DFT results

compound & symmetry & system & method & remark & result & measured \\
\hline
LuF3 & P63/mmc & - & r2SCAN meta-GGA & - & volume 11.0 Å³/atom & - \\
monoclinic MnHgBr2 & C2/m, #12 & lattice parameters set to MnHgCl2 values & DFT (PBEsol) & doubtful & calculated band gap 0.71 eV & - \\
cubic BaTiO3 & - & - & DFT (PBEsol) & - & volume 12.6 Å³/atom & volume = 12.87 Å³/atom (diffraction) \\
rhombohedral Lu3RhO & R-3c, #167 & - & r2SCAN meta-GGA & - & volume 18.8 Å³/atom & - \\